LiAg2GaF6 (P2_1/c, no. 14); r2SCAN meta-GGA; volume: 12 Å³ per atom
Y3ScFe8 (R3m, no. 160); r2SCAN meta-GGA; volume: 16 Å³ per atom
Sc2Zr4In3C3 (C2/c); r2SCAN meta-GGA; volume: 18 Å³ per atom
NaTlTcF6 (P-31c, no. 163); r2SCAN meta-GGA; volume: 18 Å³ per atom
Sr2NiPd3Sn4 (P-4m2); r2SCAN meta-GGA; volume: 23 Å³ per atom
Cs2CeNdS4 (P-3m1, no. 164); r2SCAN+rVV10; volume: 31 Å³ per atom
CsKPtSe2 (Imm2, no. 44); r2SCAN+rVV10; volume: 29 Å³ per atom
BaAg2SiO4 (I222); r2SCAN meta-GGA; volume: 15 Å³ per atom
Hg2SiF8 (C2/m, no. 12); r2SCAN meta-GGA; volume: 13 Å³ per atom
YScNi2Al (Imm2, no. 44); r2SCAN meta-GGA; volume: 17 Å³ per atom
MgCd2PuO6 (R3); r2SCAN meta-GGA; volume: 13 Å³ per atom
KNaFeSi4O10 (P-1, no. 2); r2SCAN+U; volume: 14 Å³ per atom [expt.: volume = 13.68 Å³/atom (diffraction)]
Ca2Pd4As3P (P-4m2); r2SCAN meta-GGA; volume: 19 Å³ per atom
Mg4HfAg5 (P4/mmm, no. 123); r2SCAN meta-GGA; volume: 18 Å³ per atom
Yb2Ni12As7 (P-6, no. 174); r2SCAN meta-GGA; volume: 13 Å³ per atom
K4MnU3S12 (Im-3m); r2SCAN+rVV10; volume: 26 Å³ per atom